{"formula": "half-Heusler LuPtBi", "sg": "F-43m, no. 216", "xc": "rVV10", "longitudinal sound velocity [km/s]": 3.30, "transverse elastic wave velocity [km/s]": 1.69, "Debye temperature (Θ_D) [K]": 191, "measured": "Debye temperature = 190 K (cubic half-Heusler, calorimetric, specific heat)"}
{"formula": "B2 ScRh", "xc": "r²SCAN+D3", "lattice parameter a [angstrom]": 3.192, "measured": "a = 3.204 Å (diffraction)"}